First-principles data

SCAN, Reuss's bound, as under hydrostatic pressure gives sylvanite AgAuTe4 a bulk modulus of 29 GPa. Measurements on it find a bulk modulus of 41.1 GPa (low-pressure monoclinic P2/c, single crystal, 300 K, high-pressure XRD).

PBEsol predicts that wurtz-stannite AgCd2GaS4 has a lattice constant a of 8.065 Å, a lattice constant b of 6.882 Å and a lattice constant c of 6.575 Å. When AgCd2GaS4 (Pmn21) is measured, a = 8.139, b = 6.939, c = 6.601 Å (293 K, diffraction, on the paper's own axes).

rev-vdW-DF2 gives euclase (BeAlSiO4(OH)) a bulk modulus of 147 GPa. As measured, BeAlSiO4(OH) (P21/c) has a bulk modulus of 159 GPa (euclase, single crystal, isothermal, pressure derivative assumed 4, static compression).

G0W0 from r2SCAN, plus r2SCAN's shift by spin-orbit coupling gives Rb2AgVS4 (Fddd) (structure from r2SCAN with the rVV10 vdW correction) a theoretical least direct gap of 2.89 eV.

PBEsol gives C14 Laves phase HfMn2 a volume of 14 Å³/atom. In experiments on HfMn2 (P63/mmc), the volume is 14.79 Å³/atom (diffraction).

LDA gives m-LaVO4 a theoretical least direct gap of 3.67 eV.

optB88-vdW predicts that Sm4GaSbS9 (Aea2) has a formation energy of -1.7 eV/atom.

optB86b-vdW gives Eu2O2(SO4) (C2/c) a volume of 12 Å³/atom. As measured, Eu2O2(SO4) (C2/c) has a volume of 12.36 Å³/atom (diffraction).

optB86b-vdW gives AlB2-type TbB2 a formation energy of -0.6 eV/atom.

r2SCAN+rVV10 predicts that tetragonal BaWO4 has a volume of 17 Å³/atom.

OFR2 gives orthorhombic ZnSb (Pbca) an elastic constant C33 of 100 GPa, an elastic constant C44 of 22.5 GPa and an elastic constant C66 of 37.1 GPa.

revTPSS predicts that chalcopyrite AgAlS2 (I-42d) has a formation energy of -0.7 eV/atom.